Calculated properties

formula; symmetry; system; functional; result; experiment
BaTi2Ir2; I4/mmm; -; DFT-HSE06; cell volume per atom 21.1 Å^3/atom; -
rhombohedral boron nitride; -; under biaxial strain of +0.75% in the (0001) plane; GFN1-xTB (tight binding); calculated bandgap energy 3.97 eV; unstrained BN (3-layer polytype, R3m): optical gap 5.95 eV (8 K, micro-photoluminescence)